DFT results

Crystal; Space group; Case; Method; Remark; Result; measured
orthorhombic magnesium germanium nitride; Pna2_1; (1 0 0) facet, 8.2 Å thin film; PBEsol; -; surface energy 1.7 J/m²; -
Ag3CuAu2In2; Pmm2; -; PET-OMat-S (machine-learned potential); -; "shear modulus (Hill average) 11.30 GPa; Young's modulus (Hill average) 32.12 GPa; highest zone-centre vibration of the computed cell 170.2 cm⁻¹; energy of mixing from Ag3Cu3In2 and Ag3Au3In2 in the Pmm2 structure -7.357 meV/atom; Poisson's ratio (Hill average) 0.422; longitudinal speed of sound in a polycrystal 2.743 km/s"; -
CsCl-type TiRu; -; -; PBE; -; volume 15 Å³ per atom; volume = 14.47 Å³/atom (diffraction)
Mo2S2SeTe; Cm; sheet, 2-layer slab; GLLB-SC; doubtful; electron effective mass 0.75 electron masses; -
Y2Al3SnSi; Cm; As substituting for Sn, 1 in 4; PBE; -; density of states within about 0.4 eV of the Fermi level 0.282 states/eV per atom; -
Zr10Al6O; P-31m; neutral Al-site vacancy (V_Al), supercell of 34 atoms; PBEsol; -; density of states within about 0.4 eV of the Fermi level 0.875 states/eV per atom; -
ordered Mg0.5Zn0.5O; Pmc2_1; (0 1 0) facet, 17.0 Å thin film; PBE; -; "mean distance to the nearest neighbour 1.957 Å; distance between the film's outermost nuclei 15.03 Å; shortest distance between two atoms 1.856 Å"; -
Au2InSn; Pmn2_1; (1 0 0) facet, 4.0 Å thin film; PBEsol; -; surface energy 0.7 J/m²; -
rock-salt lead selenide; Fm-3m; -; PBE; -; "shear modulus (Hill average) 26.50 GPa; Young's modulus (Hill average) 66.80 GPa; elastic constant C11 112.7 GPa; elastic constant C12 13.30 GPa; elastic constant C44 16.92 GPa; Poisson's ratio (Hill average) 0.260"; shear modulus = 26.2 GPa (isotropic average of measured elastic constants), Young's modulus = 66.9 GPa (clausthalite), C11 = 123.7 GPa (300 K), C12 = 19.3 GPa (rock salt, 298 K), C44 = 16 GPa (cubic), Poisson's ratio = 0.27 (polycrystal)
Ti4NbRu5; P4/m; Mo substituting for Ti, 1 in 12; MACE-MPA-0 (machine-learned potential); -; substitution energy 2.2 eV; -
Ba3As2O8; R-3m; -; PBEsol; -; "density 5.671 g/cm³; mean distance to the nearest neighbour 1.921 Å; lattice constant a 5.753 Å; lattice constant c 21.14 Å; mean distance from Ba to its 5 nearest neighbours 2.758 Å"; density = 5.6 g/cm³ (trigonal), a = 5.753, c = 21.18 Å (trigonal)
alpha-V2O5; Pmmn; -; HSE06; -; calculated band gap 3.3 eV; optical gap = 2.08 eV (orthorhombic Pmmn, powder, 300 K, UV-vis diffuse reflectance)